double perovskite LiPr2OsO6 | DFT (r2SCAN) | total magnetic moment without the 4f contribution: 0.00 μB per formula unit
(NO2)BF4 in No. 14 | r2SCAN+rVV10 | elastic constant C11: 40.5 GPa | elastic constant C12: 9.8 GPa | elastic constant C13: 25.4 GPa | elastic constant C22: 37.0 GPa | elastic constant C23: 11.3 GPa | elastic constant C33: 33.3 GPa
C10H9BrN2O3 in No. 2 | r2SCAN+rVV10 | electron occupation of the 2p subshell per carbon atom: 2.6 | DOS-weighted average of E − E_VBM over occupied C 2p states: -5.32 eV | electron occupation of the 1s subshell per hydrogen atom: 0.6 | DOS-weighted average of E − E_VBM over occupied H 1s states: -6.07 eV | electron occupation of the 2p subshell per oxygen atom: 4.6 | DOS-weighted average of E − E_VBM over occupied O 2p states: -4.22 eV
Cs2LiCrH6 in No. 164 | r2SCAN shifted to the HSE06 gap | photon energy at which the direct absorption coefficient reaches 1 μm⁻¹: 5.48 eV | calculated absorption onset relative to the band gap: 0.69 eV | photon energy at which the direct absorption coefficient reaches 10 μm⁻¹: 5.73 eV | absorption coefficient at 589 nm from direct transitions: 0.00 per μm | ideal solar cell efficiency η (thickness L = 0.5 μm, direct absorption): 0.0 %
CuCdCl4·4H2O in No. 2 | hybrid DFT (HSE06) | largest magnitude of the magnetisation integrated over one Cu-centred atomic sphere: 0.73 μB
Ba5Al5Sb in No. 187 | DFT (r2SCAN) | bulk modulus B: 32 GPa
Ag(O2)F in No. 4 | r2SCAN+rVV10 | shear modulus G: 12.4 GPa | Young's modulus (Y): 33.1 GPa | Poisson coefficient: 0.34 | D_calc: 4.91 g/cm^3 | bulk modulus: 32.3 GPa | A^U: 0.92
Ti3WC4 in No. 166 | DFT (r2SCAN) | average Bader volume per Ti atom: 7.8 Å³ | average Bader volume per W atom: 11.0 Å³ | average Bader volume per C atom: 11.8 Å³
NiPt in No. 12 | DFT (r2SCAN) | formation energy: -0.10 eV per atom; vs observed: NiPt (P4/mmm): formation enthalpy -19 kJ/mol (298 K, calorimetry)
Zr3Ti2TaN6 in No. 12 | DFT (r2SCAN) | 450 nm reflectance: 68 % | 550 nm reflectance: 84 % | 633 nm reflectance: 88 % | 650 nm reflectance: 88 %
Li4SrIn8 in I4/mmm | DFT (r2SCAN) | Drude plasma energy ħΩ_p: 4.73 eV | √⟨v_F²⟩: 7.29 ×10⁵ m/s | resistivity–mean free path product (ρλ): 17.8 ×10⁻¹⁶ Ω m² | minimum plasma frequency: 4.10 eV | largest intraband plasma frequency: 5.79 eV | figure of merit ρλ along the optimal transport axis: 13.3 ×10⁻¹⁶ Ω m²
NiMnTe6 in No. 148 | DFT (r2SCAN) | net spin moment: 0.00 μB/atom
eta-AuSn4 in No. 68 | DFT (r2SCAN) | formation energy: 0.03 eV per atom; vs observed: AuSn4 (η, Aea2): formation enthalpy -38.7 kJ/mol (273 K)
MgZr3 in No. 139 | DFT (r2SCAN) | bare Drude plasma energy: 2.30 eV | minimum Drude plasma frequency over polarization directions: 2.16 eV | energy of the lowest plasmon mode: 15.34 eV | negative of the ratio of the real to the imaginary part of the permittivity at 633 nm: 0.18 | α_s (opaque sample): 37 % | luminous transmittance of a 10 nm thick film: 20 %
Ca3AuSi3 in No. 12 | DFT (r2SCAN) | DOS at E_F with SOC: 0.22 per eV per atom
YAu4Zn3 in No. 166 | DFT (r2SCAN) | resistivity–mean free path product along the worst axis: 16.8 ×10⁻¹⁶ Ω m²